Computed values

LAK predicts that wurtzite zinc sulfide (101̄0) (16.7 Å film) has a calculated band gap E_g of 3.01 eV. Experiment gives bulk ZnS (P63mc) a band gap of 3.87 eV.
r2SCAN predicts that ZrTaSe₂Te₂ (P2/m, No. 10) has a DOS near E_F (about ±0.4 eV) of 0.447 states/eV per atom.
LDA predicts that InGa3As4 (P-43m) has a V/N of 23.3 Å³/atom.
LDA predicts that a neutral missing nitrogen atom (VN) (site 1 of 3) in Ta₂Mo₂CN₃ (P3m1, No. 156) (32-atom cell) has a DOS near E_F (about ±0.4 eV) of 0.423 states/eV per atom.
SevenNet-l3i5 (machine-learned potential) predicts that the (100) surface of TiVO4 (I-4m2) (7.5 Å film) has a surface energy γ of 0.55 J/m2.
PBE predicts that rocksalt cesium chloride (0 0 1) (Fm3̄m, No. 225) (6.9 Å film) (remark: doubtful: it includes the strain energy of another functional's geometry) has a surface energy γ of 0.08 J/m2.
PBEsol gives a (101̄0) thin film of Ti (titanium) (about 14 Å thick, with Mo for the outermost Ti) a DOS near E_F (about ±0.2 eV) of 1.312 states/eV per atom.
PBE predicts that Ti₃NbN₄ (1 1 0) (P4/mmm, No. 123) (6.5 Å film) has a surface energy γ of 1.21 J/m2.
PW91 gives Föppl-structure lithium peroxide (112̄0) (7.9 Å film) an ionization potential of 4.56 eV.
PET-OMat-S (machine-learned potential) predicts that the (11-20) surface of AlBNSb (R3m) (6.8 Å film) has a surface energy γ of 0.40 J/m2.
HSE06@PBE gives a sheet of Sb4Se3S3 an electron affinity (EA) of 4.10 eV.
PBEsol gives lead substituting for indium (PbIn) (site 2 of 2) in In₂GaP₃ (P3m1, No. 156) (1 in 8) a ΔE_sub of 1.52 eV.
PBE predicts that zincblende scandium nitride (1 1 0) (10.3 Å film) has a calculated E_g (direct) of 1.799 eV. As measured, bulk ScN (rock-salt, Fm-3m) has a smallest direct gap of 2.1 eV.
SCAN predicts that LuFe₂B₂C (Fmmm, No. 69) has a magnetic moment per atom of 0.55 Bohr magnetons per atom.
vdW-DF-cx gives the (110) surface of L10 NiPt (P4/mmm) (9.5 Å film) a DOS near E_F (about ±0.2 eV) of 1.602 states/eV per atom, a spin polarization ratio near the Fermi energy of -56.05 % and a highest spin moment of any atom of 0.791 μ_B.
SCAN gives PtGe₂ (platinum digermanide) (Pnnm, No. 58) a DOS near E_F (about ±0.4 eV) of 0.345 states/eV per atom.